Simulation summary

formula; symmetry; system; measured; functional; remark; result
Cd₂MnPN₄; Fmm2; -; -; r2SCAN-L; doubtful: it includes the strain energy of another functional's geometry; formation energy -0.16 eV per atom
BaMg2Si2O7; C2/c; -2% uniaxial strain along [100]; unstrained BaMg2Si2O7 (C2/c): volume = 13.19 Å³/atom (diffraction); DFT-PBEsol; -; volume 12.9 Å³ per atom
CaZrN₂O₈; P3̄; -; -; HSE06+BSE; -; "binding energy of the lowest direct exciton 1.142 eV; energy of the lowest bright exciton 3.869 eV; refractive index at 589 nm with excitons 1.982"
Pt₂CuAl₄; R3̄m; -; -; MACE-MPA-0 (machine-learned potential); -; bulk modulus 137 GPa